First-principles data

DFT (r2SCAN) run on α-quartz SiO2 (P3_121, #152) finished: net magnetic moment μ = 0.0 μB/atom
DFT (r2SCAN) run on LaScGe (001) (I4/mmm, #139) finished: surface energy γ = 0.6 J m⁻²
hybrid DFT (HSE06) run on GaAl3O6 (Cm, #8) finished: calculated bandgap = 5.7 eV; vs observed: GaAl3O6 (alloy, R-3c): band gap = 7.88 eV (film, XPS energy-loss onset)
DFT (PBEsol) run on L12 Pt3Zn (Pm-3m, #221) finished: net magnetic moment μ = 0.0 μB/atom